Calculated properties

When TiMnPtTl (space group F-43m) is calculated with DFT-PBEsol (remark: doubtful), the volume is 16 Å³ per atom.
We ran PET-OMat-S+D3(BJ) (machine-learned potential) on Hg3ZnS2Se2 (space group Cmm2) (under uniaxial strain of -1% in the [100] direction) and found that its volume is 26 Å³ per atom.
We ran DFT-PBEsol on K2MnGeF6 (space group R-3) (under biaxial strain of -1% in the (0001) plane) and found that its volume is 15 Å³ per atom.
We ran GFN1-xTB (tight binding) on GaAl5P6 (space group P31m) (under uniaxial strain of +0.5% in the [11-20] direction) and found that its volume is 22 Å³ per atom.
We ran DFT (r2SCAN) on Ni4HfSi3 (space group Cmm2) and found that its volume is 13 Å³ per atom.
We ran MACE-MPA-0 (machine-learned potential) on MoRuIrO6 (space group P-3m1) (33% unlike-species pairs, P-3m1 ordering) (remark: not the ground state) and found that its volume is 10 Å³ per atom.
In the lab, unstrained C6H4S4 (P21/c) shows a volume of 13.85 Å³/atom (98 K, diffraction). We ran HSE06+D3(BJ) on α-tetrathiafulvalene (C6H4S4) (under biaxial strain of +1% in the (001) plane) and found that its volume is 14 Å³ per atom.
When Mg2ZrAu (space group I4/mmm) is calculated with DFT (r2SCAN), the volume is 20 Å³ per atom.
When BaCaZrTiO6 (space group P4mm) is calculated with DFT (r2SCAN), the volume is 14 Å³ per atom.
We ran SOGGA on ZnHg4SeTe4 (space group Imm2) and found that its volume is 32 Å³ per atom.
We ran EAM (force field) on MgTi3Co4 (space group R-3m) and found that its volume is 15 Å³ per atom.
When In3Al2As2Sb3 (space group Cm) is calculated with DFT (r2SCAN), the volume is 30 Å³ per atom.
We ran DFT (r2SCAN) on CaAg2S2 (space group P-3m1) and found that its volume is 21 Å³ per atom.
When WPd2Pt (space group I4/mmm) (under biaxial strain of +1.5% in the (001) plane) is calculated with EAM (force field), the volume is 16 Å³ per atom.
When Ta4IrCu3 (space group Pmmm) is calculated with DFT-PBEsol, the volume is 15 Å³ per atom.
We ran rev-vdW-DF2 on Hf2Sn3Se10 (space group C2/m) and found that its volume is 26 Å³ per atom.
Experimentally, TaCo2 (Fd-3m) has a volume of 12.59 Å³/atom (diffraction). We ran DFT (r2SCAN) on C14 TaCo2 (space group P63/mmc) and found that its volume is 12 Å³ per atom.
When ZrPt2Se6 (space group C2/m) (under biaxial strain of +1.2% in the (001) plane) is calculated with PET-MAD-S 1.6+D3(BJ) (machine-learned potential), the volume is 23 Å³ per atom.
We ran SG4 on Co2TaSi2 (space group I4/mmm) (under biaxial strain of +2.4% in the (100) plane) and found that its volume is 13 Å³ per atom.
When Au7Ni2Sn2Sb (space group P-3m1) is calculated with DFT-PBEsol, the volume is 19 Å³ per atom.
We ran DFT (r2SCAN) on Cd2STe (space group I-42d) and found that its volume is 30 Å³ per atom.
We ran r2SCAN+D3(BJ) on MoTaS4 (space group Pmmn) and found that its volume is 19 Å³ per atom.
We ran DFT (r2SCAN) on Zn3HgSSe3 (space group Pm) and found that its volume is 23 Å³ per atom.
When CoAu4Mg3 (space group I4/mmm) is calculated with BEEF-vdW, the volume is 17 Å³ per atom.
When YZr2Al4 (space group I4/mmm) is calculated with SOGGA, the volume is 20 Å³ per atom.
When Co3RuNi4Si4 (space group P-1) (+1% biaxial strain in the (100) plane) is calculated with DFT (r2SCAN), the volume is 11 Å³ per atom.
When Sb3S4 (space group R-3m) is calculated with r2SCAN+D3(BJ), the volume is 24 Å³ per atom.
We ran hybrid DFT (HSE06) on BaCaMg4As4 (space group Cmmm) and found that its volume is 24 Å³ per atom.
Experimentally, unstrained Nb3Pt (Pm-3n) has a volume of 16.96 Å³/atom (diffraction). When Cr3Si-type Nb3Pt (under biaxial strain of -2% in the (110) plane) is calculated with PET-OMat-S (machine-learned potential), the volume is 17 Å³ per atom.
We ran DFT (r2SCAN) on MoZnO2 (space group R-3m) and found that its volume is 12 Å³ per atom.
We ran hybrid DFT (HSE06) on neptunium mononitride (space group P6_3mc) and found that its volume is 19 Å³ per atom.
In experiments on unstrained VTe (P63/mmc), the volume is 20.61 Å³/atom (diffraction). We ran MACE-MPA-0+D3(BJ) (machine-learned potential) on vanadium monotelluride (space group Cmcm) (under biaxial strain of -1% in the (001) plane) and found that its volume is 20 Å³ per atom.